AlIn2P3(10-10) in P-3m1, 6.6 Å thick film by r2SCAN -> E_vac − E_CBM 4.17 eV
zinc-blende BP in F-43m, (110) surface, 11.3 Å film by PBE -> E_vac − E_CBM 5.30 eV
rhombohedral Bi2Se3 in R-3m, sheet, 1 layer by PBE+D3 -> E_vac − E_CBM 4.99 eV
Mg3SSeTe(11-20) in P3m1, 8.6 Å thick film by LDA -> E_vac − E_CBM 3.77 eV
SiSn(1 0 0) in Imm2, H-terminated 8.4 Å slab by LDA -> E_vac − E_CBM 3.42 eV
CdO(0 0 1) in P42/mnm, 7.2 Å thick film by r2SCAN+rVV10 -> E_vac − E_CBM 5.11 eV
GaLiS2(11-20) in P3m1, 11.4 Å thick film by PBE0@PBE -> E_vac − E_CBM 3.53 eV
SnPb3O4 in Pm, nanosheet, 1 layer thick by PBE+D3(BJ) (remark: doubtful) -> E_vac − E_CBM 2.64 eV
tetragonal HfO2(1 0 0), 9.0 Å thick film by HSE06@PBE -> E_vac − E_CBM 1.46 eV; vs measured: HfO2 (phase not stated): electron affinity 2.7 eV
Sn2SSe3 in Pm, nanosheet, 2-layer by HSE06@PBE (remark: doubtful) -> E_vac − E_CBM 5.24 eV
SnGeSeTe in Pmc21, nanosheet, 2-layer by LDA (remark: doubtful) -> E_vac − E_CBM 3.93 eV
Na2Ag3Cl5 in C2/m, (010) surface, 3.9 Å film by PBEsol -> E_vac − E_CBM 2.99 eV
Pb2STe in C2/m, (010) surface, 17.6 Å film by PBEsol -> E_vac − E_CBM 3.92 eV
Sc2O3(0001) in R-3c, 4.7 Å thick film by PBE -> E_vac − E_CBM 1.04 eV
BiTlSeTe(11-20) in R3m, 6.6 Å thick film by r2SCAN -> E_vac − E_CBM 4.08 eV
ferroelectric NaNO2(0 1 0), 5.4 Å thick film by PBEsol -> E_vac − E_CBM 3.71 eV
BAs in P63/mmc, nanosheet, 2-layer by LDA -> E_vac − E_CBM 4.82 eV
Li2NbBiO6 in R-3, (11-20) surface, 5.2 Å film by PBEsol -> E_vac − E_CBM 5.57 eV
monoclinic InSe, nanosheet, 4-layer by r2SCAN+D3(BJ) -> E_vac − E_CBM 3.99 eV; vs measured: InSe (layered, R3m): electron affinity 4.45 eV (few layers)
BSb(1 1 0) in F-43m, 9.2 Å thick film by r2SCAN+D3(BJ) -> E_vac − E_CBM 4.54 eV
I-WCu2S4, nanosheet, 3-layer by HSE06 -> E_vac − E_CBM 4.08 eV
ZnHgSSe(11-20) in P3m1, 4.0 Å thick film by PBEsol -> E_vac − E_CBM 3.81 eV
HgZnTe2 in R3m, (11-20) surface, 6.7 Å film by HSE06 -> E_vac − E_CBM 3.68 eV
Janus SnSSe in P3m1, sheet, 3 layers by PBEsol+D3 (remark: doubtful) -> E_vac − E_CBM 6.16 eV
GaAlBi2 in P3m1, (11-20) surface, 11.2 Å film by PBEsol -> E_vac − E_CBM 3.96 eV
ZrGeTe4(1 1 0) in Cmc21, 3.8 Å thick film by PBE -> E_vac − E_CBM 3.83 eV
GeSi3(0 1 0) in Pmc21, H-terminated 20.1 Å slab by r2SCAN -> E_vac − E_CBM 3.69 eV
W2SSe2Te in Cm, nanosheet, 2-layer by r2SCAN+D3(BJ) (remark: doubtful) -> E_vac − E_CBM 3.37 eV
Sb2Te3, nanosheet by PBE -> E_vac − E_CBM 4.35 eV
hexagonal-diamond Ge in P63/mmc, (11-20) surface, 8.0 Å film, hydrogen-capped by PBEsol -> E_vac − E_CBM 3.26 eV
wulfenite (MoPbO4), (0 0 1) facet, 6.2 Å thick film by HSE06@PBE -> E_vac − E_CBM 3.54 eV
In4TeSeS2 in Pm, nanosheet, 1 layer thick by LDA (remark: doubtful) -> E_vac − E_CBM 4.37 eV